First-principles data

rVV10 gives ZrVBr6 (space group P-31m) (at 4.5 GPa) a V/N of 25.5 Å^3/atom.
r2SCAN+D3(BJ) gives ordered GaSe0.75S0.25 (space group P6_3mc) (+2.4% biaxial strain in the (0001) plane) a V/N of 24.6 Å^3/atom.
r2SCAN gives SrMgAu2Sn (space group I-4m2) a V/N of 24.2 Å^3/atom.
r2SCAN gives CaLa3Fe4C4 (space group I4mm) a V/N of 16.8 Å^3/atom.
r2SCAN-L gives HfTi2Rh2NiAl3 (space group Amm2) a V/N of 15.3 Å^3/atom.
r2SCAN gives t-HfO2 (-3% biaxial strain in the (110) plane) a V/N of 10.4 Å^3/atom. In experiments on unstrained HfO2 (P21/c), the volume is 11.53 Å³/atom (diffraction).
LDA gives BaTiP2O8 (space group P-3m1) a V/N of 13.6 Å^3/atom.
PBEsol gives In2GaAl2Sb5 (space group R3m) a V/N of 31.2 Å^3/atom.
PBEsol predicts that Rb2ZrClI3Br2 (space group Cm) has a V/N of 37.1 Å^3/atom.
LDA predicts that HfPdSi (space group P-6m2) has a V/N of 15.6 Å^3/atom. Experiment gives HfPdSi (Pnma) a volume of 16.05 Å³/atom (diffraction).
PBEsol gives WC-type HfS a V/N of 16.6 Å^3/atom.
HSEsol+SOC predicts that In4BAs3Sb2 (space group Cm) has a V/N of 26.4 Å^3/atom.
MACE-MPA-0 (machine-learned potential) predicts that K3SbTe3 (space group R3m) has a V/N of 41.4 Å^3/atom. As measured, K3SbTe3 (P213) has a volume of 40.09 Å³/atom (diffraction).
SOGGA predicts that PdPt3S4 (space group C2/m) has a V/N of 16.4 Å^3/atom.
Stillinger-Weber (force field) predicts that CdHg5Te6 (space group P31m) has a V/N of 33.7 Å^3/atom.
vdW-DF-cx gives matlockite-type BaFCl (space group P4/nmm) a V/N of 22.6 Å^3/atom. Experiment gives BaFCl (P4/nmm) a volume of 23.56 Å³/atom (diffraction).
HSE06 gives PtNi2Ga (space group P4/mmm) a V/N of 13.0 Å^3/atom.
HSE06 gives Mg2Y3Sc (space group P4/mmm) a V/N of 28.5 Å^3/atom.
SCAN predicts that AlB2 (space group P6/mmm) (+2.4% uniaxial strain along [11-20]) has a V/N of 8.7 Å^3/atom.
r2SCAN predicts that KNaSiF6 (space group P312) has a V/N of 15.1 Å^3/atom. Experiment gives KNaSiF6 (Pnma) a volume of 13.94 Å³/atom (diffraction).
HSE06 predicts that Sc3Pd2Ga3Si (space group P-62m) has a V/N of 17.4 Å^3/atom.
HSE06+D3(BJ) gives InOCl (space group Pmmn) a V/N of 19.0 Å^3/atom.
HSE06 gives LiGeP (space group R3m) a V/N of 18.8 Å^3/atom.
GFN1-xTB (tight binding) predicts that VPd7 (space group I4/mmm) (+2% uniaxial strain along [110]) has a V/N of 14.9 Å^3/atom.